Compound & Space group & experiment & Theory & Remark & Result \\
\hline
CaIn2AsP & P63mc & - & SevenNet-0 (machine-learned potential) & - & Voigt–Reuss–Hill shear modulus 23.84 GPa; Young's modulus E in the Hill approximation 61.94 GPa; C11 91.47 GPa; C12 38.08 GPa; C13 30.43 GPa; C33 82.74 GPa \\
ThPtSn & F-43m & - & DFT (PBEsol) & - & Voigt–Reuss–Hill shear modulus 45.62 GPa; Young's modulus E in the Hill approximation 121.5 GPa; C11 200.6 GPa; C12 80.28 GPa; C44 37.86 GPa \\
body-centered cubic K & - & shear modulus = 1.3 GPa (bcc), Young's modulus = 3.4 GPa, C11 = 3.7 GPa (300 K), C12 = 3.14 GPa (cubic, single crystal, 295 K), C44 = 1.88 GPa (bcc, single crystal, 295 K, adiabatic), Poisson's ratio = 0.35 (bcc) & PET-OMat-S (machine-learned potential) & - & Voigt–Reuss–Hill shear modulus 1.68 GPa; Young's modulus E in the Hill approximation 4.40 GPa; C11 5.25 GPa; C12 3.30 GPa; C44 2.41 GPa; Hill-averaged Poisson ratio 0.314 \\
HfSSe & P3m1 & - & PBE+D3(BJ) & - & Voigt–Reuss–Hill shear modulus 27.57 GPa; Young's modulus E in the Hill approximation 66.67 GPa; C11 132.7 GPa; C12 25.67 GPa; C13 8.64 GPa \\
alpha-GaN & - & shear modulus = 120 GPa (isotropic average), Young's modulus = 305 GPa (hexagonal, Voigt average of measured single-crystal stiffnesses), C11 = 390 GPa (wurtzite, single crystal, bulk), C12 = 145 GPa (wurtzite, single crystal, bulk), C13 = 106 GPa (wurtzite), C33 = 398 GPa (single crystal, 300 K) & GFN1-xTB (tight binding) & - & Voigt–Reuss–Hill shear modulus 52.84 GPa; Young's modulus E in the Hill approximation 134.0 GPa; C11 174.4 GPa; C12 63.45 GPa; C13 48.27 GPa; C33 199.7 GPa \\
ordered Hf₁.₅Ti₀.₅AlC & P3m1, trigonal & - & PET-MAD-S 1.6 (machine-learned potential) & - & Voigt–Reuss–Hill shear modulus 113.3 GPa; Young's modulus E in the Hill approximation 264.5 GPa; C11 294.1 GPa; C12 48.38 GPa; C13 65.36 GPa; C33 245.1 GPa \\
ZrGeO₄ & C2/m, monoclinic & - & DFT (PBEsol) & - & Voigt–Reuss–Hill shear modulus 28.95 GPa; Young's modulus E in the Hill approximation 81.30 GPa; Hill-averaged Poisson ratio 0.404; longitudinal sound velocity v_l (polycrystalline) 6.078 km s⁻¹; speed of sound (shear waves, polycrystal) 2.438 km s⁻¹ \\
NaCdP & P6₃mc, hexagonal & - & DFT (PBEsol) & - & Voigt–Reuss–Hill shear modulus 16.20 GPa; Young's modulus E in the Hill approximation 41.69 GPa; C11 98.60 GPa; C12 42.98 GPa; C13 5.89 GPa; C33 37.05 GPa \\
NbMoC₂ & P4/mmm, tetragonal & - & PET-MAD-S 1.6 (machine-learned potential) & - & Voigt–Reuss–Hill shear modulus 120.9 GPa; Young's modulus E in the Hill approximation 314.6 GPa; C11 398.8 GPa; C12 273.0 GPa; C13 111.0 GPa; C33 580.1 GPa \\
Na₃CuI₄ & P4̄3m, cubic & - & DFT (PBE) & - & Voigt–Reuss–Hill shear modulus 3.13 GPa; Young's modulus E in the Hill approximation 8.75 GPa; C11 17.30 GPa; C12 12.93 GPa; C44 3.98 GPa \\
Li₂BiNbO₆ & R3̄, rhombohedral & - & MACE-MPA-0+D3(BJ) (machine-learned potential) & - & Voigt–Reuss–Hill shear modulus 69.18 GPa; Young's modulus E in the Hill approximation 175.6 GPa; C11 219.3 GPa; C12 69.94 GPa; C13 91.08 GPa; C33 196.7 GPa \\
In₃Al₃P₅As & P3m1, trigonal & - & MACE-MPA-0 (machine-learned potential) & - & Voigt–Reuss–Hill shear modulus 34.29 GPa; Young's modulus E in the Hill approximation 89.44 GPa; C11 124.0 GPa; C12 60.35 GPa; C13 42.94 GPa; C33 144.2 GPa \\
Pb₆SnSe₇ & I4/mmm, tetragonal & - & GFN1-xTB (tight binding) & - & Voigt–Reuss–Hill shear modulus 44.58 GPa; Young's modulus E in the Hill approximation 115.9 GPa; C11 160.0 GPa; C12 128.2 GPa; C13 2.54 GPa; C33 280.4 GPa \\
CaLuB₆C₆ & R3m, rhombohedral & - & PET-OMat-S (machine-learned potential) & doubtful: it relaxed to a cell whose proportions differ from the given one's by over 8% & Voigt–Reuss–Hill shear modulus 19.33 GPa; Young's modulus E in the Hill approximation 55.43 GPa; C11 224.0 GPa; C12 177.7 GPa; C13 147.1 GPa; C33 125.2 GPa \\
Sc3BPb & Pm-3m & - & DFT-LDA & - & Voigt–Reuss–Hill shear modulus 74.65 GPa; Young's modulus E in the Hill approximation 175.1 GPa; C11 210.6 GPa; C12 28.51 GPa; C44 65.36 GPa; Hill-averaged Poisson ratio 0.173 \\
ordered Mg₀.₄Zn₀.₆O & Cm, monoclinic & - & rigid-ion Morse (force field) & - & Voigt–Reuss–Hill shear modulus 34.62 GPa; Young's modulus E in the Hill approximation 95.88 GPa \\